Simulation summary

Task: estimate the MACE-MPA-0 (machine-learned potential) result for NbAs (niobium arsenide) (I41md).
Answer: bulk modulus 177 GPa
When it is measured, the bulk modulus is 179.6 GPa (tetragonal, powder, 300 K, high-pressure XRD).

Q: What does DFT-PBEsol give for ScGa3C3 (scandium gallium carbide) (P-6m2)?
A: The bulk modulus is 121 GPa.

Task: estimate the DFT-PBEsol result for CdTe (cadmium telluride) (P63/mmc).
Answer: bulk modulus 56 GPa
Experimentally, CdTe (F-43m) has a bulk modulus of 42.4 GPa.

Q: What does DFT-PBE give for YAlN2 (yttrium aluminum nitride) (P4/mmm)?
A: The bulk modulus is 173 GPa.

Task: estimate the DFT-PBEsol result for cubic PbZrO3 (Pm-3m).
Answer: bulk modulus 173 GPa
When PbZrO3 (orthorhombic perovskite, Pbam) is measured, the bulk modulus is 154 GPa.

Q: What does DFT-PBE give for purple plague (AuAl2) (Fm-3m)?
A: The bulk modulus is 105 GPa.

Task: estimate the DFT-PBEsol result for ordered SnS0.5Se0.5 (P4/mmm).
Answer: bulk modulus 59 GPa

Task: estimate the MACE-MPA-0 (machine-learned potential) result for Co2Ni3Si10 (cobalt nickel silicide) (I4/mmm).
Answer: bulk modulus 186 GPa

Q: What does MACE-MPA-0 (machine-learned potential) give for SnPbSi2O8 (Pmmm)?
A: The bulk modulus is 185 GPa.

Task: estimate the PET-MAD-S 1.6 (machine-learned potential) result for ordered Ga0.5Al0.5P (P-4m2).
Answer: bulk modulus 79 GPa

Task: estimate the DFT-PBEsol result for ordered AlAs0.25Sb0.75 (P-43m).
Answer: bulk modulus 57 GPa

Q: What does DFT-PBEsol give for Mg3CuO4 (magnesium copper oxide) (Pm-3m)?
A: The bulk modulus is 171 GPa.

Q: What does revPBE give for SrFI (P63/mmc)?
A: The bulk modulus is 33 GPa.

Task: estimate the SevenNet-l3i5 (machine-learned potential) result for AuNiCd2Pb2 (F222).
Answer: bulk modulus 57 GPa

Task: estimate the SevenNet-l3i5 (machine-learned potential) result for ordered Sc0.5In0.5N (C2/m).
Answer: bulk modulus 179 GPa

Task: estimate the DFT-PBEsol result for ThWB4 (thorium tungsten boride) (Cmmm).
Answer: bulk modulus 245 GPa

Task: estimate the PET-OMat-S (machine-learned potential) result for intermetallic RhCo2Ni (P3m1).
Answer: bulk modulus 193 GPa

Task: estimate the MACE-MPA-0 (machine-learned potential) result for VWO5 (vanadium tungsten oxide) (Pmn21).
Answer: bulk modulus 132 GPa

Task: estimate the MACE-MPA-0 (machine-learned potential) result for ordered Zn3Ga0.5Al1.5O6 (Cm).
Answer: bulk modulus 163 GPa

Task: estimate the PET-OMat-S (machine-learned potential) result for ordered TiNb0.5Ta0.5Si4 (Pmm2).
Answer: bulk modulus 143 GPa

Task: estimate the PET-MAD-S 1.6 (machine-learned potential) result for ordered W0.5Mo0.5N (C2/m).
Answer: bulk modulus 324 GPa

Q: What does GFN1-xTB (tight binding) give for GeSi3C4 (P3m1) (on the lattice of SnSi3C4)?
A: The bulk modulus is 179 GPa.

Q: What does MACE-MPA-0 (machine-learned potential) give for PdNiSi2 (palladium nickel silicide) (Pmn21)?
A: The bulk modulus is 159 GPa.

Q: What does DFT-PBE give for CsCl-type MgLi?
A: The bulk modulus is 26 GPa.